Calculated properties

hexagonal CoCu in P6₃/mmc by EAM (force field) -> mean atomic volume 12 Å³ per atom
cubic Ca₃MgN in Pm3̄m by SOGGA -> density of electronic states g(E) within roughly 0.2 eV on either side of the Fermi level 0.711 states/eV per atom, Hill shear modulus 30.66 GPa, modulus of elasticity (Hill average) 75.05 GPa, second-order elastic constant C11 81.79 GPa, second-order elastic constant C12 27.08 GPa, second-order elastic constant C44 33.08 GPa
BeMg4S3Te2 in R3m by AM05 -> calculated lowest direct bandgap 1.220 eV
tetragonal ordered Cs₀.₅Rb₁.₅N₃I in P4 by rMS-RPBEl -> ΔH_mix relative to Rb₂N₃I (P4/mbm) and Cs₂N₃I (P4/mbm) 2.029 meV atom⁻¹
CaZr2TeO8 in Cmmm, +3% biaxial strain in the (001) plane by SevenNet-l3i5+D3(BJ) (machine-learned potential) -> total energy per atom referenced to zero strain 20.37 meV atom⁻¹, ⟨σ∥⟩ (tension positive) 8.062 GPa
ScGaN2 in Cm, -1% uniaxial strain along [010] by PBEsol -> lowest zone-centre optic mode frequency (negative when imaginary) 131.2 cm-1
tetragonal Zr₂Pd₃Ag in P4mm by MACE-MPA-0 (machine-learned potential) -> E_f -0.6 eV per atom
Al2B4N3P3 in C222 by LDA (remark: doubtful: the gap is so narrow that the bands may be inverted) -> directional harmonic mean hole mass ⟨1/mh*⟩⁻¹ 0.538 mₑ
Cs2CoF6 in Fm-3m by PBEsol (remark: doubtful) -> mean atomic volume 19 Å³ per atom; vs measured: volume 19.68 Å³/atom (diffraction)
tetragonal HgRh₂NiC in P4/mmm by r2SCAN -> mean atomic volume 13 Å³ per atom
tetragonal ordered Sr₀.₅Ca₀.₅B₂C₂ in I422 by PBEsol (remark: doubtful) -> relative permittivity εr (electronic contribution, averaged over directions) 14.53, mean phonon thermal conductivity κph at a temperature of 300 K 19.35 W/m·K, 300 K lattice thermal conductivity (LTC) transverse to the c axis 24.93 W/m·K, κl,avg (300 K, no isotope scattering) 21.38 W/m·K, n_avg (long-wavelength limit, mean over directions) 3.812
SrSn2S3 in P-3m1 by WC -> electron effective mass m* 0.21 mₑ